Computed values

## Sr4In2C (I41/amd)
r²SCAN results
cell volume per atom: 32.1 Å3/atom

## Hg5S2Te3 (I-4m2)
SG4 results
cell volume per atom: 30.8 Å3/atom

## MgAg2F12 (P-4m2)
rev-vdW-DF2 results
cell volume per atom: 14.9 Å3/atom

## Cs2ReF6 (P-3m1)
GGA-PBEsol results
cell volume per atom: 18.6 Å3/atom

## MnPt2Sn (Fm-3m)
LDA results
cell volume per atom: 15.6 Å3/atom

## Zr2AgGa3 (R-3m)
PET-OMat-S (machine-learned potential) results
cell volume per atom: 17.9 Å3/atom

## Ba2CaSe3 (P-3m1)
SevenNet-0+D3(BJ) (machine-learned potential) results
cell volume per atom: 32.0 Å3/atom

## Ca2MgAsN (P4/mmm)
HSE06 results
cell volume per atom: 19.2 Å3/atom

## chalcopyrite AgGaSe2 (I-42d)
r²SCAN results
cell volume per atom: 24.9 Å3/atom
measured: volume = 24.42 Å³/atom (diffraction)

## ordered Cd0.5Hg0.5Se0.5Te0.5 (R3m)
Stillinger-Weber (force field) results
cell volume per atom: 30.9 Å3/atom

## Y2SiCrO8 (I-4), at 4 GPa
r²SCAN results
cell volume per atom: 11.1 Å3/atom

## Ta (Im-3m), (111) in-plane biaxial strain of +0.5%
LAK results
cell volume per atom: 19.1 Å3/atom
measured: unstrained Ta (Im-3m): volume = 18.01 Å³/atom (diffraction)